{"formula": "TaCo", "sg": "#221", "xc": "r²SCAN", "total magnetic moment per atom [Bohr magnetons per atom]": 0.9}
{"formula": "Cs₈Se₃", "sg": "#221", "xc": "r²SCAN+rVV10", "theoretical VBM–CBM gap [eV]": 0.0}
{"formula": "Ba₂Cu₃O₆", "sg": "#47", "xc": "r²SCAN", "E_form [eV per atom]": -1.6}
{"formula": "Cs₃Co₃FeO₈", "sg": "#3", "xc": "r²SCAN+U", "largest local moment [Bohr magnetons]": 3.57, "μ_0M_s [T]": 0.00, "FM stabilisation energy against the most favourable competing order [meV per magnetic atom]": -425.1}
{"formula": "Na₂Fe₂OS₂", "sg": "#139", "xc": "r²SCAN+rVV10", "largest local moment [Bohr magnetons]": 3.18, "μ_0M_s [T]": 0.00, "FM stabilisation energy against the most favourable competing order [meV per magnetic atom]": -29}
{"formula": "NaBiO₂", "sg": "#43", "xc": "r²SCAN+rVV10", "theoretical VBM–CBM gap [eV]": 1.9}
{"formula": "NaCd2F5", "sg": "C2/c", "xc": "r²SCAN", "E_form [eV per atom]": -2.6}
{"formula": "CaLa₂NiO₆", "sg": "#36", "xc": "r²SCAN+U", "total magnetic moment per atom [Bohr magnetons per atom]": 0.2}
{"formula": "Zr₃Nb₂GaAl₃", "sg": "#63", "xc": "r²SCAN", "average volume per atom [A^3/atom]": 18}
{"formula": "B20 manganese monosilicide", "xc": "GGA-PBE", "E_form [eV per atom]": -0.4, "experimental value": "formation enthalpy = -60.7 kJ/mol (298 K)"}
{"formula": "SbNS₂Cl₆", "sg": "#71", "xc": "r²SCAN+rVV10", "E_form [eV per atom]": -0.5}
{"formula": "beta-Ga2O3", "sg": "C2/m", "xc": "r²SCAN+rVV10", "ρ_calc [g cm⁻³]": 5.98, "cohesive energy Ec [eV per atom]": 5.07, "experimental value": "density = 5.9 g/cm³ (β), cohesive energy = 4.94 eV per atom (heats of formation)"}
{"formula": "BaSrHg₂O₄", "sg": "#58", "xc": "r²SCAN", "ρ_calc [g cm⁻³]": 6.53, "energy relative to competing phases [meV atom⁻¹]": 9, "cohesive energy Ec [eV per atom]": 3.82}
{"formula": "CeRu2Si2", "sg": "I4/mmm", "xc": "r²SCAN", "ρ_calc [g cm⁻³]": 7.72, "energy relative to competing phases [meV atom⁻¹]": -171, "cohesive energy Ec [eV per atom]": 6.12, "Fermi-level density of states [per eV per atom]": 0.64}
{"formula": "Mg₂Ti₂C", "sg": "#164", "xc": "r²SCAN", "E_form [eV per atom]": -0.5}
{"formula": "Ta₃Ni₃Si₂B", "sg": "#189", "xc": "r²SCAN", "average volume per atom [A^3/atom]": 13}
{"formula": "SrSnO3", "sg": "Imma", "xc": "r²SCANh", "average volume per atom [A^3/atom]": 13, "experimental value": "SrSnO3 (Pnma): volume = 13.07 Å³/atom (diffraction)"}
{"formula": "YCoC₂", "sg": "#38", "xc": "GGA-PBE", "ρ_calc [g cm⁻³]": 5.92, "energy relative to competing phases [meV atom⁻¹]": -100, "cohesive energy Ec [eV per atom]": 6.59, "Fermi-level density of states [per eV per atom]": 0.40}
{"formula": "VRuPt", "sg": "I41/amd", "xc": "r²SCAN", "largest local moment [Bohr magnetons]": 0.77, "μ_0M_s [T]": 0.13, "magnitude of the spin polarization at the Fermi level [%]": 40, "FM stabilisation energy against the most favourable competing order [meV per magnetic atom]": 28}
{"formula": "TiNbAl", "sg": "#194", "xc": "r²SCAN", "total magnetic moment per atom [Bohr magnetons per atom]": 0.0}
{"formula": "BiCuSBr2", "sg": "Cmcm", "xc": "optB86b-vdW", "ρ_calc [g cm⁻³]": 6.54, "energy relative to competing phases [meV atom⁻¹]": 54}
{"formula": "CsAgPdTe₂", "sg": "#10", "xc": "r²SCAN", "total magnetic moment per atom [Bohr magnetons per atom]": 0.0}
{"formula": "Y4MnFe3O12", "sg": "P21/c", "xc": "HSE", "theoretical VBM–CBM gap [eV]": 2.3}
{"formula": "Ba₃AsN", "sg": "#62", "xc": "r²SCAN+rVV10", "ρ_calc [g cm⁻³]": 5.38, "energy relative to competing phases [meV atom⁻¹]": 26, "cohesive energy Ec [eV per atom]": 3.95}
{"formula": "Cs₂CuSbCl₆", "sg": "#225", "xc": "HSE", "theoretical VBM–CBM gap [eV]": 1.7, "experimental value": "Cs2CuSbCl6 (double perovskite, Fm-3m): optical gap = 1.5 eV (film, 298 K, direct, UV-Vis Tauc plot)"}
{"formula": "Cu₂MgNi₂O₅", "sg": "#12", "xc": "r²SCAN", "theoretical VBM–CBM gap [eV]": 1.1}
{"formula": "mercuric fluoride (HgF₂)", "sg": "#62", "xc": "r²SCAN", "theoretical VBM–CBM gap [eV]": 1.2}
{"formula": "CsAuICl₂", "sg": "#139", "xc": "HSE", "theoretical smallest valence-to-conduction band separation at the same k-point [eV]": 1.53}
{"formula": "MgZn2-type ZrRe₂", "xc": "GGA-PBE", "average volume per atom [A^3/atom]": 18}
{"formula": "antimony(III) oxyfluoride (SbOF)", "sg": "#72", "xc": "GGA-PBE", "E_form [eV per atom]": -1.7}
{"formula": "K₂VF₆", "sg": "#139", "xc": "r²SCAN", "remark": "the magnetic order is undecided", "total magnetic moment per atom [Bohr magnetons per atom]": 0.1}
{"formula": "BaSrS₂", "sg": "#166", "case": "compare: mixture", "xc": "GGA-PBE", "equilibrium volume V0 (GGA-PBE) [A^3/atom]": 30.43, "PBE formation energy [eV per atom]": -2.138}